Calculated properties

At the r2SCAN level, a neutral S vacancy (next to 3 Sn) in WSn3S4Se4 (space group R3m) (48-atom cell) shows a density of states within about 0.4 eV of the Fermi level of 0.244 states/eV per atom.
According to PET-MAD-S 1.6 (machine-learned potential), AuGa (space group P63/mmc) has a volume of 18.8 Å³ per atom. Experimentally, AuGa (Pnma) has a volume of 17.14 Å³/atom (diffraction).
According to r2SCAN, a neutral rubidium monovacancy (6-fold site) in Rb4NiO4 (space group C2/m) (36-atom supercell, referenced to the pure elements) (remark: doubtful: it includes the strain energy of another functional's geometry) has a formation energy of 2.43 eV.
At the SCAN+rVV10 level, a cadmium dopant on a zinc site in ZnInGa3 (space group P1) (1 in every 5 substituted) shows a density of states within about 0.4 eV of the Fermi level of 0.334 states/eV per atom.